DFT results

[PBE+U] ordered Al0.5In0.5GaZnO4 [C2/m] (remark: doubtful): direction-averaged hole mass mh (harmonic mean) = 2.174 m0
[LDA] marcasite iron ditelluride(010), d_slab = 9.1 Å (remark: doubtful): surface energy γ = 1.19 J m-2
[GGA-PBEsol] Cs2GeCS [P-6m2], antimony atom occupying a germanium lattice site (Sb_Ge), substituted fraction x = 1/7: a = 3.636 Å, lattice parameter c = 11.88 Å, mean dopant–neighbour distance over the 3 closest atoms = 2.452 Å, change in cell volume per atom = 2.953 %
[GGA-PBEsol] ordered Ga0.5Al0.5Sb(11-20) [R3m], d_slab = 13.0 Å: surface energy γ = 0.60 J m-2
[WC] bismuth antimonide(11-20) [R3m], d_slab = 6.7 Å (remark: doubtful: it includes the strain energy of another functional's geometry): surface energy γ = 0.51 J m-2
[GGA-PBE] potassium tetraselenoantimonate [R3c]: a = 11.76 Å, lattice parameter c = 13.62 Å; vs measured: a = 11.375, c = 13.596 Å (diffraction)
[PET-MAD-S 1.6 (machine-learned potential)] Zr2TaAu [Ama2]: B0 = 131 GPa
[PBE+D3(BJ)] BiSb5Te5Se [P3m1]: V/N = 30.7 Å³ per atom
[optB88-vdW] Sc2Ta2Al3 [Cmmm]: average DOS within approximately ±0.4 eV of the Fermi level = 0.554 states/eV per atom
[GGA-PBEsol] ordered Sr0.125Ca0.875 [P-6m2]: formation energy = 0.01 eV atom⁻¹
[GGA-PBEsol] PdPtGe2 [Pmn21]: formation energy = -0.53 eV atom⁻¹
[HSEsol] Hg2ZnSeTe2(100) [Imm2], d_slab = 6.6 Å: VBM depth below vacuum = 5.55 eV
[GGA-PBE] ordered W0.25Mo0.75N [P-3m1], bismuth atom occupying a tungsten lattice site (Bi_W), substituted fraction x = 1/4: a = 2.886 Å, lattice parameter c = 11.66 Å, mean dopant–neighbour distance over the 6 closest atoms = 2.442 Å, change in cell volume per atom = 3.571 %
[HSE06@PBE] rutile tin dioxide(001) [P42/mnm], d_slab = 4.8 Å: computed minimum direct band gap = 2.279 eV; vs measured: bulk SnO2 (P42/mnm): band gap = 3.5 eV (approximate)
[r²SCAN+rVV10] Sc2YInAl2N6 [P1], carbon atom occupying a nitrogen lattice site (C_N) (site 2 of 6), 8.33% C doping: computed widest DOS gap near the Fermi level EF = 1.710 eV, computed electronic gap between occupied and empty levels = 0.825 eV
[r²SCAN] Pb6SeS2Te3 [Cm]: average distance d_avg from Se to the 6 nearest atoms = 3.087 Å, average distance d_avg from S to the 6 nearest atoms = 3.078 Å